SCAN run on tarapacaite (potassium chromate) finished: lattice constant a = 7.595 Å, lattice constant b = 5.820 Å, lattice constant c = 10.282 Å; vs observed: a = 7.663, b = 5.922, c = 10.388 Å (diffraction, on the paper's own axes)
optB86b-vdW run on TiCu3LiS4 in P-43m finished: lattice constant a = 5.462 Å; vs observed: a = 5.506 Å (single crystal, 293 K, single-crystal X-ray diffraction)
rVV10 run on D022 tantalum trialuminide finished: volume = 16 Å³ per atom; vs observed: volume = 15.75 Å³/atom (293 K, diffraction)
r2SCAN0 run on TlAsSe2 in P21/c finished: lattice constant a = 6.383 Å, lattice constant b = 24.319 Å, lattice constant c = 12.668 Å, cell angle β = 108.29 degrees
r2SCAN0 run on beryl (Be3Al2Si6O18) finished: isotropic shear modulus = 83.0 GPa, isotropic Young's modulus = 218 GPa, isotropic Poisson's ratio = 0.315, elastic constant C11 = 329 GPa, elastic constant C12 = 140 GPa, elastic constant C13 = 131 GPa; vs observed: shear modulus = 79.2 GPa (beryl, 298 K, isotropic average), Poisson's ratio = 0.309 (beryl, single crystal, 298 K, sample of density 2.698 g/cm3, Hill average from single-crystal elastic constants, ultrasonic pulse), C11 = 280 GPa (beryl, single crystal, adiabatic), C12 = 128.9 GPa (hexagonal, single crystal, 298 K), C13 = 114.5 GPa (beryl, single crystal, 298 K)
vdW-DF-cx run on gamma-CuTi-type AgTi finished: volume = 17 Å³ per atom; vs observed: AgTi (P4/mmm): volume = 17.17 Å³/atom (diffraction)
revTPSS run on InNaTe2 in I4/mcm finished: formation energy = -0.6 eV per atom
HSE06 run on ZnGd2BaO5 in Pnma, with r2SCAN cell and atomic positions (remark: on the structure from r²SCAN) finished: electronic permittivity = 4.10
PBE+D3 run on smithsonite (zinc carbonate) finished: lattice constant a = 4.694 Å, lattice constant c = 15.060 Å; vs observed: a = 4.66, c = 14.99 Å (smithsonite)
r2SCAN+D4 run on Rh2VSn in I4/mmm (remark: in its own antiferromagnetic order) finished: magnetic moment = 0.0 μB per atom
r2SCAN+D3 run on cubic sodium sulfide finished: isotropic shear modulus = 20.3 GPa, isotropic Young's modulus = 50.6 GPa, isotropic Poisson's ratio = 0.243, elastic constant C11 = 60.1 GPa, elastic constant C12 = 19.2 GPa, elastic constant C13 = 19.2 GPa; vs observed: C11 = 81.4 GPa (antifluorite), C12 = 33.4 GPa (antifluorite)
vdW-DF2 run on 211 MAX phase vanadium aluminum carbide finished: longitudinal speed of sound = 8.10 km/s, transverse speed of sound = 4.96 km/s, Debye temperature = 701 K; vs observed: longitudinal speed of sound = 7.989 km/s (polycrystal, ultrasonic speeds of sound), transverse speed of sound = 4913 m/s (211 MAX phase), Debye temperature = 696 K (polycrystal, from elastic constants, ultrasonic speeds of sound)
LC-ωPBE run on orthorhombic perovskite terbium scandate, with r2SCAN cell and atomic positions (remark: 4f levels left out) finished: calculated band gap = 11.9 eV; vs observed: TbScO3 (Pnma): optical gap = 5.61 eV (extrapolated as a direct edge, at an unstated temperature, by spectroscopic ellipsometry, on a film)
PBE+U run on cubic silver molybdate (remark: the highest of several) finished: LO phonon at Γ = 829 cm⁻¹
r2SCANh run on monoclinic tungsten trioxide in P21/c finished: calculated band gap = 2.8 eV; vs observed: band gap = 2.7 eV (n-type)
PBEsol run on rock-salt sodium bromide in Fm-3m finished: highest phonon at Γ with LO-TO splitting = 203 cm⁻¹, LO phonon at Γ = 203 cm⁻¹; vs observed: zone-centre LO phonon = 202 cm⁻¹ (NaCl type, infrared reflection analysis)